Simulation summary

Task: estimate the SevenNet-0 (machine-learned potential) result for ordered Rb0.5Li0.5SrCl3 in P4/mmm, #123 (pressurized to 3 GPa).
Answer: average volume per atom 32.3 Å³/atom

Q: What does WC give for ordered In0.5Al0.5N in P3m1, #156?
A: The average volume per atom is 12.9 Å³/atom.

Task: estimate the PET-OMAD-S (machine-learned potential) result for Nb4C3Hf in P63/mmc, #194 (biaxially strained by -3% in the (0001) plane).
Answer: average volume per atom 13.0 Å³/atom

Q: What does GFN1-xTB (tight binding) give for SnSi4C5 in I-4m2 (+0.75% biaxial strain in the (001) plane)?
A: The average volume per atom is 11.8 Å³/atom.

Q: What does PET-OMAD-S (machine-learned potential) give for Ba2BiNbO6 in Amm2 (at 7.5 GPa)?
A: The average volume per atom is 15.2 Å³/atom.

Q: What does revPBE give for the niobium aluminum boride NbAlB4 in Pmmm, #47?
A: The average volume per atom is 8.9 Å³/atom.

Q: What does PET-MAD-S 1.6 (machine-learned potential) give for Hf3ZrO8 in P1?
A: The average volume per atom is 11.6 Å³/atom.

Task: estimate the PBEsol result for ordered Ga0.2Al0.8P in Cm, #8 (biaxially strained by +2% in the (001) plane).
Answer: average volume per atom 20.9 Å³/atom

Task: estimate the PET-MAD-S 1.6 (machine-learned potential) result for ordered NbTi3Si3.5Ge0.5 in Pmmm, #47 (pressurized to 4 GPa).
Answer: average volume per atom 14.5 Å³/atom

Q: What does PBE give for Sn2ZnTe3 in P-3m1?
A: The average volume per atom is 29.7 Å³/atom.

Q: What does PBEsol give for ordered AlAs0.25Sb0.75 in I-42m, #121 (biaxially strained by -1.2% in the (001) plane)?
A: The average volume per atom is 27.3 Å³/atom.

Q: What does r2SCAN give for ordered W0.5Mo0.5O3 in Imma, #74 (biaxially strained by +3% in the (001) plane)?
A: The average volume per atom is 14.6 Å³/atom.

Task: estimate the MACE-MPA-0 (machine-learned potential) result for Ag in Im-3m, #229.
Answer: average volume per atom 18.3 Å³/atom
As measured, Ag (Fm-3m) has a volume of 17.06 Å³/atom (diffraction).

Q: What does PBEsol give for ordered Hf0.5Ti0.5NbO4 in Pmm2, #25?
A: The average volume per atom is 10.3 Å³/atom.

Q: What does PBEsol give for the cadmium mercury selenide Cd5HgSe6 in P-3m1, #164?
A: The average volume per atom is 22.4 Å³/atom.

Task: estimate the PBE+D3(BJ) result for In2GaSb3 in P3m1.
Answer: average volume per atom 33.4 Å³/atom

Task: estimate the rev-vdW-DF2 result for GaB3N2As2 in Pmm2, #25 (pressurized to 2 GPa).
Answer: average volume per atom 13.3 Å³/atom

Q: What does PBEsol give for ordered Ga0.5In0.5As0.25Sb0.75 in Pm, #6?
A: The average volume per atom is 30.0 Å³/atom.

Q: What does PBEsol give for RhCu2Al6 in C2/m (at 10 GPa)?
A: The average volume per atom is 15.1 Å³/atom.

Q: What does PET-OMat-S (machine-learned potential) give for wurtzite-derived MgGeN2?
A: The average volume per atom is 12.1 Å³/atom.

Q: What does PBEsol give for the barium cadmium sulfide BaCd2S3 in Cmmm, #65?
A: The average volume per atom is 27.0 Å³/atom.

Q: What does MACE-MPA-0 (machine-learned potential) give for NaCl-type CdS?
A: The average volume per atom is 20.9 Å³/atom.
In experiments on CdS (F-43m), the volume is 24.81 Å³/atom (diffraction).

Task: estimate the CHGNet 0.3.0 (machine-learned potential) result for In6WO12 in R-3 (+2% uniaxial strain along [11-20]).
Answer: average volume per atom 12.9 Å³/atom
Measurements on unstrained In6WO12 (R-3) find a volume of 12.19 Å³/atom (diffraction).

Q: What does LDA give for CuAu-ordered In0.5Ga0.5P?
A: The average volume per atom is 22.2 Å³/atom.